compound  symmetry  system  functional  remark  result  experiment
AsIn2P  #115  -  PET-OMAD-S (machine-learned potential)  -  elastic stiffness constant C44 36.99 GPa; νH 0.295; estimated Vickers hardness (empirical correlation) 4.175 GPa; longitudinal wave velocity of the polycrystalline aggregate 4.276 km/s; polycrystalline shear wave velocity 2.306 km/s; Debye characteristic temperature from elastic data 256.1 K  -
CSi7  #25  uniaxial [010] strain of +2.4%  r²SCAN  -  E(ε) − E(0) 6.046 meV/atom; uniaxial stress (tension positive) 4.510 GPa  -
Al2NP  #31  -  r²SCAN  -  longest Al–X distance (X = first-shell neighbor) 2.021 Å  -
GeO3Zn  #38  -  LDA  -  theoretical VBM–CBM gap 1.3 eV  -
CdSe4SnZn  #82  -  HSE06  -  theoretical VBM–CBM gap 1.8 eV  -
Cu3S3SeV  #160  -  PBEsol  without LO-TO splitting  highest-frequency Γ mode without LO–TO splitting 444 cm^-1  -
Au2Cu2InSn  #107  -  MACE-MPA-0 (machine-learned potential)  -  average volume per atom 19 Å^3/atom  -
BiCs2PSr2  #99  +3% isotropic strain within the (100) plane  r²SCAN  -  E(ε) − E(0) 8.927 meV/atom; mean biaxial stress (tension positive) 1.013 GPa  -
ZnSeF  C2  -  r2SCAN+D3(BJ)  -  one-third of the trace of the high-frequency dielectric tensor 3.933; n∞ (orientational average) 1.983  -
NbV2  #227  -  r²SCAN  doubtful  electron-phonon coupling constant λ 1.272; conduction-electron mean free path at 300 K 1.388 nm  -
As2Ba3Cd3H3Sb  #146  -  HSEsol  without LO-TO splitting  highest-frequency Γ mode without LO–TO splitting 1083 cm^-1  -
SrCaAl2Si2O8F2  C2  -1.5% biaxial strain in the (010) plane  GW (G₀W₀@r2SCAN)  -  theoretical lowest direct bandgap 8.343 eV  -
Al2SSeTe  Cm  -  r²SCAN  -  wavenumber of the lowest-lying optical phonon at the Brillouin zone centre (negative if imaginary) 59.35 cm^-1; average lattice thermal conductivity at 300 K 8.834 W/(m·K); directionally averaged lattice thermal conductivity at 300 K without isotope scattering 9.236 W/(m·K)  -
AuLaOSe  #129  -  r²SCAN  -  formation energy -2.1 eV atom⁻¹  -
HfN4RuZr2  #139  -  TM  doubtful: it includes the strain energy of another functional's geometry  formation energy -1.3 eV atom⁻¹  -
CdMg2O3  #63  constrained to the Mg2ZnO3 lattice  N12-SX  -  theoretical VBM–CBM gap 3.0 eV  -
Ca3PbF8  Pm-3m  -  PBEsol  -  wavenumber of the lowest-lying optical phonon at the Brillouin zone centre (negative if imaginary) 102.3 cm^-1; one-third of the trace of the high-frequency dielectric tensor 2.610; n∞ (orientational average) 1.616; birefringence (ne − no) 0.000  -
GaIn3PAs3  Cm  -  SCAN+rVV10  -  theoretical lowest direct bandgap 0.184 eV  -
HgILaO6  #149  -  MACE-MPA-0 (machine-learned potential)  -  elastic stiffness constant C44 34.26 GPa; νH 0.377; longitudinal wave velocity of the polycrystalline aggregate 4.384 km/s; polycrystalline shear wave velocity 1.946 km/s; Debye characteristic temperature from elastic data 263.2 K  -
rhombohedral KNbO3  R3m  +0.5% biaxial strain in the (10-10) plane  PBEsol  without LO-TO splitting  highest-frequency Γ mode without LO–TO splitting 575 cm^-1  unstrained KNbO3 (R3m): highest zone-centre phonon 600 cm⁻¹ (A1(TO) frequency)
HNaSeZn  #166  +1.5% biaxial strain in (11-20), no Poisson relaxation  HSE06  -  theoretical lowest direct bandgap 3.210 eV  -
Al3Hf2MnTi  #183  uniaxial [11-20] strain of -2%  r²SCAN  doubtful  average volume per atom 17 Å^3/atom  -
BiClS2Sr  #12  -  EV93  -  one-third of the trace of the high-frequency dielectric tensor 4.914; n∞ (orientational average) 2.217  -
AlGa3N4  #121  -  PBEsol  -  theoretical lowest direct bandgap 2.302 eV  AlGa3N4 (alloy, P63mc): band gap 3.95 eV (film, 106 nm, 300 K, spectroscopic ellipsometry)
S5Se5Ti4Zr  #156  -  rVV10  -  formation energy -1.3 eV atom⁻¹  -
Cu2Rb2SeTe  #38  -  TASK  doubtful  directionally averaged hole effective mass (harmonic mean) 0.632 m₀  -
B2HfO6Sr  #167  constrained to the BaB2HfO6 lattice  r²SCAN  -  wavenumber of the lowest-lying optical phonon at the Brillouin zone centre (negative if imaginary) 36.09 cm^-1; one-third of the trace of the high-frequency dielectric tensor 3.078; n∞ (orientational average) 1.754; birefringence (ne − no) -0.147  -
AlSr2Zn  #160  -  r²SCAN  -  c-axis resistivity scaling figure of merit (ρ0λ) 24.67 10⁻¹⁶ Ω m²  -
Cu2MgSeSiTe3  #8  +1.5% isotropic strain within the (001) plane  PBEsol  -  average volume per atom 26 Å^3/atom  -
O2Sr  #71  constrained to the CaO2 lattice  HISS  -  wavenumber of the lowest-lying optical phonon at the Brillouin zone centre (negative if imaginary) 262.2 cm^-1  -
β-ZrSi  Cmcm  -  WC  -  formation energy -1.0 eV atom⁻¹  ZrSi (phase not stated): formation enthalpy -147.8 kJ/mol
Sc2MoSi5  I4mm  -  HSE06  doubtful: it includes the strain energy of another functional's geometry  formation energy -0.2 eV atom⁻¹  -